First-principles data

BLYP gives 1T-PtS2 (space group P-3m1) (remark: it relaxed far from the starting structure) a highest phonon at Γ with LO-TO splitting of 309 cm⁻¹. r2SCANh gives SnP2S6 (space group R3, #146) a lattice constant a of 6.052 Å and a lattice constant c of 20.311 Å. Experimentally, it has a = 5.999, c = 19.424 Å (layered rhombohedral R3, hexagonal setting). r2SCAN+D3 gives tetragonal Mn2B (space group I4/mcm) a net moment of 0.02 μB per atom. rVV10 predicts that AlB2-type chromium diboride has a spin moment of Cr of 1.10 μB. In the lab, CrB2 (P6/mmm) shows an ordered moment of 0.5 μB (hexagonal C32 (AlB2-type), single crystal, for Cr, neutron scattering).